compound, space group, system, theory, remark, result, expt.
trigonal yttrium oxyfluoride, -, -, MS2, -, theoretical min. direct gap 5.340 eV, band gap = 7.2 eV (powder)
rock-salt scandium mononitride, No. 225, -, DFT-PBEsol, -, Hill-averaged Poisson ratio 0.191; longitudinal sound speed in the polycrystalline material 9.982 km/s; transverse wave speed cT in a polycrystalline solid 6.167 km/s; θD from the mean sound velocity 905.6 K, Debye temperature = 721 K
AlB2-type YB2, P6/mmm, at 3 GPa, DFT-PBE, -, "near-Fermi-level density of states (DOS, window half-width ≈ 0.2 eV) 0.321 states/eV per atom; avg. Fermi velocity vF 6.072 10⁵ m/s", -
hexagonal Li3P, P63/mmc, "+1.5% biaxial strain in the (11-20) plane, other dimensions held", DFT-PBE, -, effective mass of electrons 0.31 mₑ, -
VGeSi, P4/nmm, -, PET-OMat-S (machine-learned potential), -, Voigt–Reuss–Hill shear modulus 96.58 GPa; polycrystalline Young's modulus (Hill) 236.7 GPa; C11 214.8 GPa; C12 151.6 GPa; C13 81.05 GPa; C33 238.7 GPa, -
zinc-blende GaP, F-43m, -, DFT-PBEsol, -, a-axis length 5.438 Å; mass per unit volume 4.159 g cm⁻³; avg. NN distance rNN 2.355 Å; d_min(Ga–first shell) 2.355 Å; distance from gallium to the furthest atom in its first coordination sphere 2.355 Å, "a = 5.451 Å (cubic, 300 K), density = 4.14 g/cm³ (zincblende, 300 K)"
β-brass (CuZn), -, -, DFT (LDA), -, enthalpy of formation -0.11 eV per atom, formation enthalpy = -23.9 kJ/mol
cubic Rb (rubidium), No. 229, ε_biax = +1.6% in the (111) plane, MACE-MPA-0 (machine-learned potential), -, mean atomic volume 89.5 Å³ per atom, "unstrained Rb (Im-3m): volume = 88.14 Å³/atom (77 K, diffraction)"
tetragonal TaRuN, No. 129, -, DFT-PBE, -, theoretical bandgap energy 0.00 eV, -
cubic ZnLa, No. 221, -, MACE-MPA-0 (machine-learned potential), -, mean atomic volume 26.7 Å³ per atom, volume = 26.37 Å³/atom (diffraction)
tetragonal Cd2SeTe, No. 115, -, DFT-HSE06, -, theoretical min. direct gap 1.099 eV, -
In2AlN3, I-4m2, -, DFT-PBE, -, mean atomic volume 14.0 Å³ per atom, -
wurtzite ZnS, P63mc, +2.25% biaxial strain in the (0001) plane, DFT (LDA), -, mean atomic volume 19.3 Å³ per atom, unstrained ZnS (P63mc): volume = 19.81 Å³/atom (diffraction)
ZnSe (zinc(II) selenide), -, P = 1.5 GPa, HSE06@PBE, -, theoretical min. direct gap 2.478 eV, "ZnSe (cubic, F-43m) at ambient pressure: band gap = 2.67 eV (300 K)"
tetragonal HfZr2N3, No. 139, -, DFT-PBE, -, "near-Fermi-level density of states (DOS, window half-width ≈ 0.2 eV) 0.308 states/eV per atom", -
cubic Pt6ZnSn, No. 225, -, DFT (LDA), doubtful: it includes the strain energy of another functional's geometry, "energy of mixing ΔE_mix (reference states: Pt3Sn and Pt3Zn, both in space group Pm-3m) -2.799 meV per atom", -
rhombohedral NaPCO, No. 160, -, DFT-r2SCAN, doubtful, avg. NN distance rNN 1.648 Å; a-axis length 4.160 Å; lattice constant c 16.19 Å; average distance from the P site to the atoms in its nearest-neighbour shell 1.579 Å, -
rhombohedral LN, No. 161, P = 4 GPa, AM05, doubtful, direction-averaged hole mass mh (harmonic mean) 1.764 mₑ, -
AlN (aluminum nitride), -, ε_biax = -1% in the (0001) plane, DFT-r2SCAN, -, theoretical bandgap energy 5.15 eV, "unstrained AlN (2H, P63mc): band gap = 6.2 eV (300 K)"
Cs2SnBr4Cl2, I4/mmm, -, DFT-PBEsol, -, transverse wave speed cT in a polycrystalline solid 1.218 km/s; θD from the mean sound velocity 124.7 K, -
ilmenite magnesium metatitanate, -, P = 2.5 GPa, PET-OMAD-S (machine-learned potential), -, bulk elastic modulus 180 GPa, "MgTiO3 (R-3): bulk modulus = 161 GPa (single crystal, high-pressure single-crystal X-ray diffraction)"
half-Heusler ScNiSb, No. 216, P = 10 GPa, PET-OMat-S (machine-learned potential), -, isotropic average of the lattice thermal conductivity tensor at 300 K 21.09 W m-1 K-1; directionally averaged lattice thermal conductivity at 300 K without isotope scattering 21.97 W m-1 K-1, "ScNiSb (F-43m) at ambient pressure: thermal conductivity = 8.1 W/(m K) (295 K, measured total)"
rhombohedral V3S2, No. 155, -, DFT (LDA), -, mean atomic volume 13.6 Å³ per atom, -
tetragonal ScAlN2, No. 115, "ε_biax = -2.4% in the (001) plane, all other strains zero", DFT-PBE, -, lowest zone-center optical phonon frequency (negative if imaginary) 260.5 cm^-1, -
rock-salt strontia, No. 225, ε_biax = -0.5% in the (111) plane, PBEsol+D3, -, effective mass of electrons 0.48 mₑ, "unstrained SrO (Fm-3m): electron mass = 0.77 m_e (polaron, Hall mobility)"
wurtzite ZnO, P63mc, -, DFT-PBEsol, without LO-TO splitting, highest optical phonon frequency at Γ 535 cm^-1, "highest zone-centre phonon = 551.7 cm⁻¹ (single crystal, 10 K, inelastic neutron scattering)"
tetragonal Ti2CuGa, No. 123, -, DFT-PBE, -, mean atomic volume 15.0 Å³ per atom, -
tetragonal CaGaO, No. 129, fixed CaGaN cell, DFT-r2SCAN, -, out-of-plane (c-axis) ρλ product 35.30 10⁻¹⁶ Ω m², -
trigonal TiMoN, No. 156, -, DFT-PBE, -, mean atomic volume 12.3 Å³ per atom, -
trigonal InGaAlP3, No. 156, -, DFT-PBE, doubtful: it includes the strain energy of another functional's geometry, enthalpy of formation -0.39 eV per atom, -
ScAl3, Pm-3m, on the lattice of LiAl3, DFT-r2SCAN, -, "near-Fermi-level density of states (DOS, window half-width ≈ 0.2 eV) 0.268 states/eV per atom; avg. Fermi velocity vF 8.725 10⁵ m/s; Drude ħω_p (rms average over x, y and z) 6.076 eV; orientationally averaged ρλ figure of merit 12.76 10⁻¹⁶ Ω m²", -
rock-salt sodium fluoride, No. 225, P = 3 GPa, revPBE, -, effective mass of electrons 0.58 mₑ, -